First-principles data

Within GGA-PBEsol, orthorhombic Hf1 O3 Sr1 (space group Imma, no. 74) (on the lattice of SrPtO3) is found to have a computed bandgap energy of 3.86 eV. Experiment gives unstrained Hf1 O3 Sr1 (cubic perovskite, Pm-3m) a band gap of 6.1 eV. trigonal ordered KSe₀.₇₅S₀.₂₅ (space group P3m1, no. 156) was studied in MS2, where its directionally averaged hole effective mass (harmonic mean) equals 1.110 m_e. ZrCuPdAu (space group Pmmm) was studied in r2SCAN+SOC, where its mean atomic volume equals 16.5 Å³ per atom. hexagonal Ge1 Ir1 (space group P6₃/mmc, no. 194) was studied in HISS, where its DOS within ~0.4 eV of E_F equals 0.275 states/eV per atom and its max. Γ phonon freq. (computed cell) equals 237.5 cm^-1. Hf2RuAu (space group Fm-3m) was studied in r2SCAN+D3(BJ)+SOC, where its DOS within ~0.2 eV of E_F equals 0.738 states/eV per atom and its mean magnitude of the group velocity on the Fermi surface equals 4.869 10⁵ m/s. triclinic Ga1 P1 S2 Se2 (space group P1, no. 1) (on the lattice of AlPS2Se2) was studied in HSE, where its computed bandgap energy equals 2.89 eV. tetragonal Ca1 N2 Ti1 (space group I-42d, no. 122) (on the lattice of CaSnN2) was studied in GGA-PBEsol, where its static dielectric constant κ equals 37.8. Within MACE-MPA-0 (machine-learned potential), scheelite-type LuAsO₄ is found to have a mean atomic volume of 11.5 Å³ per atom. When LuAsO4 (I41/amd) is measured, the volume is 12.53 Å³/atom (diffraction). tetragonal ordered Mg₀.₅Hg₀.₅S (space group P-4m2, no. 115) (at 1 GPa) was studied in PET-OMat-S (machine-learned potential), where its lattice thermal conductivity at 300 K, averaged over x, y and z equals 2.744 W/mK, its in-plane (⊥ c) lattice thermal conductivity at 300 K equals 3.356 W/mK, its c-axis phonon thermal conductivity κ_ph at T = 300 K equals 1.522 W/mK and its Tr(κ_L)/3 at 300 K with zero isotopic mass variance equals 2.784 W/mK. tetragonal ordered AlP₀.₇₅Sb₀.₂₅ (space group I-42m, no. 121) was studied in N12, where its mean atomic volume equals 21.6 Å³ per atom. tetragonal Bi1 In2 Pt4 Sb1 Ti4 (space group I-4, no. 82) (+4.5% uniaxial strain along [110], other dimensions held) was studied in r2SCAN+D3(BJ)-ATM, where its strain energy equals 26.18 meV per atom and its σ_uniaxial (tensile > 0) equals 8.963 GPa. Within r2SCAN+SOC, monoclinic Ba1 Cs1 Rb1 S4 Th1 (space group P2/m, no. 10) is found to have an electron band mass of 0.66 m_e. Within HSE06+D3(BJ), monoclinic Pt1 S6 Se2 (space group C2/m, no. 12) is found to have a mean atomic volume of 19.7 Å³ per atom. Within LDA (VWN), trigonal Mg1 Pb2 S2 Se1 (space group P-3m1, no. 164) (on the lattice of Pb2CdS2Se) is found to have a computed E_g^dir of 0.674 eV. tetragonal Cd1 S1 (space group P4₂/mnm, no. 136) (-2.4% uniaxial strain along [110]) was studied in GGA-PBEsol, where its strain energy equals 1.927 meV per atom and its σ_uniaxial (tensile > 0) equals -0.969 GPa. Within HSE, rhombohedral Cs1 K3 O6 Pb4 (space group R3, no. 146) is found to have a bulk modulus K of 19 GPa.